Compound  Symmetry  Theory  Result  experiment
polar orthorhombic HfO₂  Pca2₁  PBE  average volume per atom 11.2 Å^3/atom  HfO2 (P21/c): volume = 11.53 Å³/atom (diffraction)
ordered Mg₀.₂₅Cd₀.₅Zn₀.₂₅O  P3m1  PBEsol  unit-cell parameter a 3.388 angstrom; lattice parameter c 11.25 angstrom; mass density 5.619 g/cm^3; average nearest-neighbor distance 2.022 angstrom  -